We ran DFT (PBEsol) on a neutral Cu-on-Hf antisite in MoSi2-type Hf2Cu in I4/mmm (under -1% of biaxial strain in the (001) plane, 27-atom cell, Cu-rich) and found that its energy of formation is 1.09 eV. We ran DFT (r2SCAN) on a neutral Li-on-Sr antisite defect in LiSr$_{3}$SbO$_{6}$ in R$\bar{3}$c (44 atoms per supercell) and found that its net spin magnetic moment per cell is 1 μB and its largest local magnetic moment (spin contribution) is 0.073 μB. We ran r²SCAN+D3(BJ)-ATM on a Ga-for-Zn substitution in NaZnP in P4/nmm (1-in-8 doping, with +3% equibiaxial strain parallel to (001)) and found that its theoretical max. energy gap near E$_{F}$ is 0.273 eV and its theoretical energy of the lowest unoccupied state relative to the highest occupied state is 0.000 eV. When ordered Mg$_{0.6}$Zn$_{0.4}$O(010) in Immm (film thickness 8.5 Å) is calculated with HSE06@PBE, the conduction band minimum below the vacuum level is 2.32 eV. When ordered GaTe$_{0.5}$Se$_{0.25}$S$_{0.25}$ in P3m1 is calculated with MACE-MPA-0+D3(BJ) (machine-learned potential), the C$_{44}$ is 12.55 GPa and the Poisson's ratio ν$_{H}$ in the Hill approximation is 0.268. We ran DFT (r2SCAN) on a neutral Te-on-Mg antisite defect in PbMgSeTe in R3m (28 atoms per supercell) and found that its mean outward relaxation of the nearest neighbours around the defect is 0.208 Å and its maximum displacement of a host atom from its unrelaxed position is 0.655 Å. We ran PET-OMat-S (machine-learned potential) on ordered PbSi$_{0.25}$Ge$_{1.75}$ in P3m1 and found that its ΔH$_{f}$ is 0.24 eV atom⁻¹. When pyrite-type SnO2 in Pa-3 is calculated with DFT (PBEsol), the a-axis lattice constant is 5.113 Å, the density is 7.488 g/cm3, the ⟨d$_{NN}$⟩ is 2.088 Å and the smallest interatomic separation is 2.088 Å. In experiments on SnO2 (tetragonal, P42/mnm), the density is 7 g/cm³. When Na$_{2}$PtH$_{6}$(110) in Fm$\bar{3}$m (film thickness 7.7 Å) is calculated with TPSS, the theoretical band gap is 4.08 eV. We ran revPBE on the (010) surface of In3Al2GaP3As3 in Cm (18.4 Å film) and found that its VBM depth below vacuum is 5.03 eV. We ran DFT (PBE) on AgCuCl$_{2}$ in P3m1 and found that its volume per atom is 23.3 A^3/atom. We ran DFT (r2SCAN) on CeAl3 in Pm-3m and found that its ΔH$_{f}$ is -0.35 eV atom⁻¹. We ran HSE03 on ordered Si$_{0.25}$Ge$_{0.75}$O$_{2}$ in C2 and found that its theoretical max. energy gap near E$_{F}$ is 5.427 eV and its theoretical energy of the lowest unoccupied state relative to the highest occupied state is 5.427 eV. We ran DFT (PBE) on ordered In$_{0.25}$Ga$_{0.5}$Al$_{0.25}$P(010) in Cm (film thickness 4.0 Å) and found that its VBM depth below vacuum is 5.66 eV. When Ga$_{3}$AsSb$_{2}$(010) in Imm2 (film thickness 19.3 Å) is calculated with MACE-MPA-0 (machine-learned potential), the surface energy is 0.41 J m⁻². We ran DFT (PBEsol) on ZnSiSb$_{2}$ in R3m and found that its electronic DOS in a window of about ±0.4 eV centered on the Fermi energy is 0.226 states/eV per atom. We ran PBE+D4 on I substituting for Te in Ga2TeSe in P-6m2 (12.5% I) and found that its theoretical max. energy gap near E$_{F}$ is 0.322 eV and its theoretical energy of the lowest unoccupied state relative to the highest occupied state is 0.000 eV. Experiment gives GaTe0.5Se0.5 (alloy, monoclinic, C2/m) a band gap of 1.8 eV (nanostructure, photoluminescence). We ran DFT (LDA) on Ti$_{2}$PtNiGe$_{2}$ in R3m (remark: doubtful: it includes the strain energy of another functional's geometry) and found that its ΔH$_{f}$ is -0.81 eV atom⁻¹. We ran CHGNet 0.3.0 (machine-learned potential) on Ti$_{3}$Ni$_{3}$O$_{8}$ in R$\bar{3}$m and found that its volume per atom is 11.1 A^3/atom. We ran DFT (PBE) on Mo$_{4}$Al$_{2}$CN in P$\bar{3}$m1 and found that its a-axis lattice constant is 2.970 Å and its lattice constant c is 13.79 Å. When a neutral Ge-site vacancy in a sheet of GeS (32-atom cell, Ge-rich growth conditions) is calculated with DFT (PBE), the energy of formation is 1.66 eV. We ran PBE+D3(BJ) on a sheet of ordered Ge$_{0.5}$Si$_{0.5}$P in Cm (3 monolayers) (remark: doubtful) and found that its cleaving energy is 0.61 J m⁻². We ran DFT (PBE) on Cu(111) (film thickness 12.3 Å) and found that its surface energy is 1.26 J m⁻². When Cu (Fm-3m) is measured, the mean surface energy is 1.67 J/m² (near melting point). When ordered SnSSe$_{0.5}$Te$_{0.5}$ in P3m1 is calculated with PBE+D3(BJ), the electronic DOS in a window of about ±0.4 eV centered on the Fermi energy is 0.252 states/eV per atom. We ran PBE+D3(BJ)+SOC on a sheet of GaSBr in Pmmn (2 monolayers) and found that its theoretical minimum direct band gap is 1.526 eV. We ran r²SCAN+D3(BJ) on Sb substituting for Sn in alpha-SnO in P4/nmm (12.5% Sb) and found that its a-axis lattice constant is 3.777 Å, its lattice constant c is 4.639 Å, its average distance from the impurity site to the 4 nearest atoms is 2.108 Å and its relative change in mean atomic volume is -3.926 %. When α-NiS(10$\bar{1}$0) in P6$_{3}$/mmc (film thickness 14.9 Å) is calculated with WC, the work function Φ is 5.43 eV. We ran DFT (PBEsol) on Fe substituting for Al (next to 4 Ir, 1 Ni and 3 Ru) in RuIr2NiAl4 in R-3m (25% Fe) and found that its a-axis lattice constant is 4.177 Å, its lattice constant c is 20.46 Å, its average distance from the impurity site to the 8 nearest atoms is 2.562 Å and its relative change in mean atomic volume is -0.521 %. When Heusler MnRh$_{2}$Sn is calculated with DFT (LDA), the magnetic moment is 1.14 μB per atom. Experiment gives MnRh2Sn (Fm-3m) a saturation moment per atom of 0.775 μB (L21, spontaneous magnetisation at 4.2 or 5 K). When InGa$_{3}$Al$_{2}$P$_{6}$ in P1 is calculated with DFT (PBE), the volume per atom is 21.7 A^3/atom. When As substituting for S (site 3 of 4) in GeSb2S4 in R3m (1 in 16) is calculated with DFT (LDA), the theoretical energy of the lowest unoccupied state relative to the highest occupied state is 0.000 eV. When orthorhombic MnP in Pnma is calculated with rVV10, the magnetic moment is 0.68 μB per atom. In experiments on it, the saturation moment per atom is 0.65 μB (MnP type, saturation magnetisation).